ilmenite-type MnGeO3 (R-3) was studied in r2SCAN meta-GGA, where its E$_f$ equals -1.89 eV atom⁻¹. LiDyOSe (P4/nmm) was studied in r2SCAN+rVV10, where its E$_f$ equals -2.70 eV atom⁻¹. Sr(SH)I (P6$_3$mc) was studied in HSE06+D3, where its E$_f$ equals -1.41 eV atom⁻¹. Within r2SCAN meta-GGA, Mg$_3$Ni$_2$O$_6$ (C2/m) is found to have an E$_f$ of -1.98 eV atom⁻¹. HfTe2 (P-3m1) was studied in optB86b-vdW, where its E$_f$ equals -0.82 eV atom⁻¹. zincblende CdS (F-43m) was studied in r2SCAN meta-GGA, where its E$_f$ equals -0.81 eV atom⁻¹. Measurements on it find a formation enthalpy of -148 kJ/mol, or -0.765 eV per atom (give or take 0.022, at 298 K, by oxide melt solution calorimetry). Within r2SCAN+rVV10, HfZrSeS$_5$ (Pm) is found to have an E$_f$ of -1.39 eV atom⁻¹. Ba$_4$Sn$_9$Bi$_3$ (P6$_3$/mmc) was studied in r2SCAN+rVV10, where its E$_f$ equals -0.56 eV atom⁻¹. Within r2SCAN meta-GGA, CrCo$_2$B$_4$ (Immm) is found to have an E$_f$ of -0.31 eV atom⁻¹. Within r2SCAN+rVV10, BaPd$_2$S$_3$ (P2$_1$/m) is found to have an E$_f$ of -1.04 eV atom⁻¹. Within r2SCAN meta-GGA, AgZnGaS3 (C2221) is found to have an E$_f$ of -0.73 eV atom⁻¹. Within r2SCAN meta-GGA, LiTi$_3$N$_4$ (Cmmm) is found to have an E$_f$ of -1.72 eV atom⁻¹. Within r2SCAN meta-GGA, Pd$_{13}$Ge$_2$ (P-1) is found to have an E$_f$ of -0.22 eV atom⁻¹. CaZrSi$_2$O$_7$ (C2) was studied in r2SCAN+rVV10, where its E$_f$ equals -3.39 eV atom⁻¹. Within r2SCAN+rVV10, PbAl2S4 (Cccm) is found to have an E$_f$ of -1.12 eV atom⁻¹. Within r2SCAN meta-GGA, LiRa$_3$Ti$_5$Ta$_3$O$_{21}$ (Cmc2$_1$) is found to have an E$_f$ of -3.28 eV atom⁻¹.